Calculated properties

According to DFT (r2SCAN), Ge3C (space group R3m, no. 160) (-1.5% axial strain in the [11-20] direction) (remark: doubtful: the average over energy may be far from the value at the Fermi level itself, and can even change the other way) has a density of states within about 0.2 eV of the Fermi energy of 0.116 states/eV per atom.
According to PBEsol+D3(BJ), ordered GaAs0.2Sb0.8 (space group R3m, no. 160) has a density of states within about 0.2 eV of the Fermi energy of 0.036 states/eV per atom.
At the DFT (PBEsol) level, the Ca-Al-Ni compound CaAlNi4 (space group F-43m, no. 216) shows a density of states within about 0.2 eV of the Fermi energy of 0.751 states/eV per atom, a modulus of rigidity (Hill average) of 52.07 GPa, an isotropic Young's modulus in the Voigt–Reuss–Hill (VRH) scheme of 139.0 GPa, a C11 of 197.8 GPa, a C12 of 110.8 GPa and a C44 of 58.71 GPa.
At the rSCAN level, the Zr-Pt-Zn compound ZrPtZn2 (space group Cmcm, no. 63) shows a density of states within about 0.2 eV of the Fermi energy of 0.312 states/eV per atom.
At the DFT-LDA level, the La-Au-Pd compound LaAuPd2 (space group R3m, no. 160) shows a density of states within about 0.2 eV of the Fermi energy of 0.544 states/eV per atom and a mean carrier speed at the Fermi energy of 4.366 10⁵ m/s.
At the DFT (PBEsol) level, Ta2Nb2CN (space group P3m1, no. 156) ((0001) in-plane biaxial strain of +2%) shows a density of states within about 0.2 eV of the Fermi energy of 0.390 states/eV per atom, a strain energy of 16.22 meV per atom and a direction-averaged in-plane stress σip (positive for tension) of 9.337 GPa.
According to HISS+SOC, the Li-Ca-Ru-Ga compound LiCaRuGa3 (space group R3m, no. 160) ((0001) in-plane biaxial strain of -0.75%) has a density of states within about 0.2 eV of the Fermi energy of 0.374 states/eV per atom, a strain energy of 0.899 meV per atom and a direction-averaged in-plane stress σip (positive for tension) of -1.167 GPa.
According to DFT-LDA, the Co-Rh compound Co3Rh (space group Pm-3m, no. 221) (in the Ir3Rh lattice) has a density of states within about 0.2 eV of the Fermi energy of 1.543 states/eV per atom, a mean carrier speed at the Fermi energy of 2.728 10⁵ m/s, an electron spin polarization in an energy window around EF of -65.21 % and a largest local spin magnetic moment μ_spin of 1.922 μB.
According to DFT (r2SCAN), the Ti-Mo-Ru compound Ti3MoRu2 (space group P4/mmm, no. 123) (in the Zr3MoRu2 lattice) has a density of states within about 0.2 eV of the Fermi energy of 0.796 states/eV per atom.
At the DFT-LDA level, gupeiite (triiron silicide) (-2.4% axial strain in the [001] direction) shows a density of states within about 0.2 eV of the Fermi energy of 1.049 states/eV per atom, a mean carrier speed at the Fermi energy of 1.681 10⁵ m/s, an electron spin polarization in an energy window around EF of 46.27 %, a largest local spin magnetic moment μ_spin of 2.261 μB, a strain energy of 3.555 meV per atom and an applied uniaxial stress (σ > 0 for tension) of -4.946 GPa. Measurements on unstrained Fe3Si (Cu2MnAl type, Fm-3m) find an ordered moment of 2.15 μB (for Fe, Fe II site).
According to MVS, SnPtS2Te2 (space group P3m1) has a density of states within about 0.2 eV of the Fermi energy of 0.212 states/eV per atom.
According to v2-sregTM, the platinum cobalt oxide PtCoO2 (space group R-3m, no. 166) ((0001) biaxial strain, ε∥ = +2.4%, ε⊥ = 0) (remark: doubtful: the average over energy may be far from the value at the Fermi level itself, and can even change the other way) has a density of states within about 0.2 eV of the Fermi energy of 0.125 states/eV per atom.
At the rMS-RPBEl level, Zr3HfCN3 (space group Amm2, no. 38) shows a density of states within about 0.2 eV of the Fermi energy of 0.271 states/eV per atom.
At the DFT (PBEsol) level, the Ca-Ag compound Ca3Ag (space group P-6m2, no. 187) shows a density of states within about 0.2 eV of the Fermi energy of 0.871 states/eV per atom, a modulus of rigidity (Hill average) of 8.24 GPa, an isotropic Young's modulus in the Voigt–Reuss–Hill (VRH) scheme of 21.93 GPa, a C11 of 27.18 GPa, a C12 of 18.84 GPa and a C13 of 14.22 GPa.
At the WC level, ZrNb3C2N2 (space group Pmmm) shows a density of states within about 0.2 eV of the Fermi energy of 0.386 states/eV per atom.
At the DFT (r2SCAN) level, the Mn-Cu-In compound MnCu4In (space group F-43m, no. 216) (+3% [110] uniaxial strain, lateral dimensions fixed) shows a density of states within about 0.2 eV of the Fermi energy of 0.332 states/eV per atom, an electron spin polarization in an energy window around EF of 20.79 %, a largest local spin magnetic moment μ_spin of 4.333 μB, a strain energy of 7.078 meV per atom and an applied uniaxial stress (σ > 0 for tension) of 5.350 GPa. Experimentally, unstrained MnCu4In (P63mc) has an ordered moment of 4.5 μB (for Mn, at 22 K, by neutron diffraction).